{"formula": "trigonal PtBi2", "sg": "P31m", "xc": "PBE", "calculated band gap [eV]": 0.00, "experiment": "band gap 0 eV (trigonal layered, metallic, no gap)"}
{"formula": "In4AlPAs4", "sg": "R3m", "case": "(11-20) surface, 8.6 Å film", "xc": "r2SCAN", "E_vac − E_CBM [eV]": 3.97}
{"formula": "monoclinic Nb5Se2S2(001) surface", "sg": "C2/m", "case": "t_film = 20.8 Å", "xc": "WC", "calculated band gap [eV]": 0.00}
{"formula": "monoclinic NiZnGa4(100) surface", "sg": "C2/m", "case": "t_film = 10.0 Å", "xc": "PET-OMat-S (machine-learned potential)", "surface energy γ [J/m^2]": 0.65}
{"formula": "orthorhombic HgZnSeTe", "sg": "Pmm2", "case": "Br_{Te} center, 1/8 substitution", "xc": "SevenNet-0 (machine-learned potential)", "energy of substitution [eV]": -0.71}
{"formula": "tetragonal AgCu2AuSn2(100) surface", "sg": "I4mm", "case": "t_film = 8.2 Å", "xc": "PBEsol", "remark": "doubtful", "DOS within ~0.2 eV of E_F [states/eV per atom]": 0.417}
{"formula": "monoclinic GaAl5Sb6", "sg": "Pm", "case": "neutral Vac_{Al} center (site 4 of 5), 24-atom host supercell, chemical potentials taken from the elemental phases", "xc": "PBE+D3", "remark": "doubtful: it includes the strain energy of another functional's geometry", "formation energy [eV]": 2.24}
{"formula": "trigonal Ga5AlAs6", "sg": "P3m1", "case": "neutral As_{Ga} center (site 5 of 5), 36-atom supercell", "xc": "HSE06@PBE", "calculated largest E_g near the Fermi energy [eV]": 0.661, "calculated energy separation between the highest filled and lowest empty states [eV]": 0.661}